As measured, NiSi (Pnma) has a Debye temperature of 497 K (single crystal, calorimetric, T^3 term of the low-temperature specific heat). We ran PBEsol on MnP-type NiSi [Pnma] and found that its elastic Debye temperature is 546.6 K.

When Hf4NbMoC6 [Amm2] is calculated with PET-MAD-S 1.6 (machine-learned potential), the elastic Debye temperature is 499.5 K.